Simulation summary

We ran GFN1-xTB (tight binding) on orthorhombic MoW₂NbS₈ (Pmm2, No. 25) (ε_biax = +3% in the (010) plane) and found that its average volume per atom is 17.8 Å3/atom.
When tetragonal ordered GeHf₀.₅Zr₀.₅O₃ (P4/mmm, No. 123) is calculated with MACE-MPA-0 (machine-learned potential), the average volume per atom is 14.1 Å3/atom.
We ran DFT-PBEsol on rhombohedral LiSbF₆ (R3̄, No. 148) and found that its average volume per atom is 15.3 Å3/atom.
When tetragonal perovskite RuSrO₃ (I4/mcm, No. 140) (+2% uniaxial strain parallel to [001]) is calculated with DFT-PBE, the average volume per atom is 12.5 Å3/atom. Experimentally, unstrained RuSrO3 (Pnma) has a volume of 12.08 Å³/atom (diffraction).
When monoclinic Al₂GaYN₄ (C2/m, No. 12) (+1% uniaxial strain parallel to [100]) is calculated with PET-MAD-S 1.6 (machine-learned potential), the average volume per atom is 10.2 Å3/atom.
When aluminate sodalite Al₆Cd₄O₁₂S (-3% uniaxial strain parallel to [111]) is calculated with DFT-PBE, the average volume per atom is 15.4 Å3/atom.
When tetragonal Bi₆YNa (P4/mmm, No. 123) (at 1.5 GPa) is calculated with PET-OMAD-S (machine-learned potential), the average volume per atom is 28.3 Å3/atom.
We ran DFT-PBE on trigonal ZnCd₂S₂Se (P3m1, No. 156) and found that its average volume per atom is 25.2 Å3/atom.
We ran rVV10 on tetragonal CuSr₂Cl₄I₂ (I4/mmm, No. 139) (at 1.5 GPa) and found that its average volume per atom is 30.4 Å3/atom.
We ran DFT-PBE on orthorhombic Zn₆SeSTe₄ (C222, No. 21) and found that its average volume per atom is 26.8 Å3/atom.
We ran DFT-PBE on tetragonal Ga₂Pd₂Sm (I4/mmm, No. 139) and found that its average volume per atom is 19.6 Å3/atom. Experimentally, it has a volume of 18.52 Å³/atom (298 K, diffraction).
When Ni3Pd (R-3m) is calculated with EAM (force field), the average volume per atom is 12.1 Å3/atom.
We ran PET-OMat-S (machine-learned potential) on orthorhombic Ag₃InO₂ (Cmme, No. 67) (at 4 GPa) (remark: doubtful: it relaxed to a cell whose proportions differ from the given one's by over 8%) and found that its average volume per atom is 17.9 Å3/atom.
When HfTe2 (P-3m1) (+2% biaxial strain in the (0001) plane) is calculated with PBE+rVV10L, the average volume per atom is 30.9 Å3/atom.
When tetragonal Al₇Ni (I4/mmm, No. 139) (ε_biax = +1.2% in the (001) plane) is calculated with MEAM (force field), the average volume per atom is 15.3 Å3/atom.
We ran DFT-PBE on 2H-AlP and found that its average volume per atom is 20.9 Å3/atom.